- monoclinic Ti-Rh-Fe-Ir compound Ti3Rh6Fe2Ir (space group C2/m): r2SCAN computed bandgap 0.00 eV
- rhombohedral Ag3TeO3F3 (space group R3), using the Ag3SeO3F3 cell parameters: HSE06 computed bandgap 1.38 eV
- orthorhombic WMoC (tungsten molybdenum carbide) (space group Pca21), -1.6% [001] uniaxial strain: r2SCAN computed bandgap 0.00 eV
- orthorhombic TiSnTe4 (titanium tin telluride) (space group Cmc21): PBEsol+DMFT computed bandgap 0.00 eV
- Fe2Pd7 (space group P-62m), on the lattice of Fe2Ni7: r2SCAN computed bandgap 0.00 eV
- Ga2TeS (space group P-6m2), P3m1 order with 0% unlike pairs: HSE06+D3 computed bandgap 1.25 eV
- monoclinic Pb2Ti4O9F2 (space group C2/m), (010)-plane biaxial strain: -2%: PBE0 computed bandgap 4.43 eV [expt.: unstrained Pb2Ti4O9F2 (C2/m): band gap 3.0 eV (powder, UV-visible diffuse reflectance)]
- hexagonal CaPdP (calcium palladium phosphide) (space group P63/mmc), using the SrPdP cell parameters: HSE06 computed bandgap 0.00 eV
- Zn3Pb2S4Se (space group I-4m2): HSE06 computed bandgap 0.50 eV
- rhombohedral ZnMn2SnO6 (zinc manganese tin oxide) (space group R3), without spin polarization: LC-ωPBE (remark: doubtful) computed bandgap 7.17 eV
- tetragonal YRhP (yttrium rhodium phosphide) (space group I41md): HSE06 computed bandgap 0.00 eV
- monoclinic GaAl4BP6 (space group Cm), +1% [010] uniaxial strain: MS2 computed bandgap 1.54 eV
- trigonal Sc9Al3N2 (scandium aluminum nitride) (space group P-3m1), P = 4 GPa: HSE06 computed bandgap 0.00 eV
- CsMnBr3 (space group P63/mmc), +1% biaxial strain in the (0001) plane: HISS (remark: not the ground state) computed bandgap 4.44 eV
- Zr4O2SbS (space group P-6m2): HSE06 computed bandgap 0.00 eV
- ε-Bi2O3 (space group Pccn), +1% uniaxial strain along [100]: HSE06 computed bandgap 3.26 eV [expt.: Bi2O3 (phase not stated): band gap 2.8 eV (n-type electrode)]